Computed values

DFT (r2SCAN) run on WMg₆SO₁₂ [No. 148] finished: electron effective mass m* = 3.54 m_0
HSE06+D3(BJ)-ATM run on SiO2 [C2] finished: computed electronic band gap = 7.42 eV; vs observed: SiO2 (amorphous, fused silica): band gap 9.0 eV (298 K)
DFT (PBEsol) run on Cr₃Na₃GeO₈ [No. 10] finished: computed electronic band gap = 1.50 eV
revPBE run on CaCrO4 [I41/amd], -0.75% biaxial strain in the (001) plane finished: computed minimum vertical band gap = 2.311 eV
DFT (PBEsol) run on Sr4SeS3 [Pm-3m] finished: electron effective mass m* = 0.39 m_0
DFT (PBE) run on cubic perovskite RuBaO₃ [No. 221], +2.25% [110]/[001] shear strain finished: density of states N(E) averaged over approximately E_F ± 0.2 eV = 0.443 states/eV per atom, spin polarization near E_F = -5.69 %, largest local magnetic moment (spin contribution) = 1.462 μ_B
DFT (PBEsol) run on InSb finished: volume = 34.7 Å3/atom; vs observed: volume 34.12 Å³/atom (diffraction)
DFT (PBEsol) run on Cd₂Cu₂N [No. 123], pressurized to 3 GPa finished: density of states N(E) averaged over approximately E_F ± 0.2 eV = 0.355 states/eV per atom
PET-MAD-S 1.6 (machine-learned potential) run on 2H-SiC [P63mc], started as wurtzite finished: elastic Debye temperature θ_D = 1099 K; vs observed: SiC (phase not stated): Debye temperature 1200 K (298 K)
DFT (PBEsol) run on GaAlIn₂S₆ [No. 146] finished: electron effective mass m* = 0.11 m_0
DFT (r2SCAN) run on AlSe, atomically thin sheet finished: electron affinity χ = 3.39 eV
DFT (LDA) run on Ta₃Zr₂C₂N₃ [No. 107] finished: density of states N(E) averaged over approximately E_F ± 0.2 eV = 0.337 states/eV per atom
DFT (PBEsol) run on Sn₂AlAgNa₄ [No. 12], uniaxially strained by +1% along [001] finished: volume = 26.1 Å3/atom
DFT (PBEsol) run on NbHfSr₂O₆ [No. 83] finished: density of states N(E) averaged over approximately E_F ± 0.2 eV = 0.265 states/eV per atom
DFT (PBEsol) run on GaAlO3 [Cm], +2.25% biaxial strain in the (001) plane, other dimensions held finished: energy relative to the unstrained structure = 12.18 meV per atom, mean biaxial stress (tension positive) = 8.786 GPa
optB88-vdW run on LiPN₂ [No. 122], -1.5% (001) biaxial strain, out-of-plane dimension fixed finished: orientationally averaged effective hole mass (harmonic average) = 1.317 m_0, energy relative to the unstrained structure = 4.259 meV per atom, mean biaxial stress (tension positive) = -4.723 GPa
DFT (r2SCAN) run on Cr₂O₃F [No. 38] finished: net magnetic moment μ = 0.83 Bohr magnetons per atom
PBE+U run on FeInF₆ [No. 102] finished: net magnetic moment μ = 0.62 Bohr magnetons per atom
DFT (PBEsol) run on Al₆Te₇ [No. 11] finished: mean first-shell distance ⟨R⟩ for the Te site = 2.791 angstrom
GW (G0W0 from PBE) run on ordered Si₀.₆₂₅Ge₀.₃₇₅ [No. 215], +2.4% equibiaxial strain in (111) finished: computed electronic band gap = 0.77 eV
DFT (PBE) run on GePbC₂ [No. 160] finished: ρ = 6.958 g/cm3, nearest-neighbor distance averaged over all atoms = 1.854 angstrom, unit-cell edge length a = 3.350 angstrom, cell parameter along the c axis = 22.39 angstrom, mean distance between the lead site and the 3 closest atoms = 2.589 angstrom
DFT (PBE) run on InLiCs₂Br₆ [No. 225] (remark: without LO-TO splitting) finished: highest optical phonon frequency at Γ = 182 1/cm
DFT (PBE) run on ordered RuGe₀.₂₅Si₀.₇₅ [No. 146], uniaxially strained by -0.75% along [0001] finished: unit-cell edge length a = 6.737 angstrom, cell parameter along the c axis = 8.286 angstrom, ρ = 8.585 g/cm3, nearest-neighbor distance averaged over all atoms = 2.410 angstrom, smallest first-neighbour distance of silicon = 2.404 angstrom, longest Si bond length in the first coordination shell = 2.983 angstrom
HSE06@PBE run on W3MoTe8 [P-6m2], -2.4% uniaxial strain along [11-20] finished: computed electronic band gap = 1.06 eV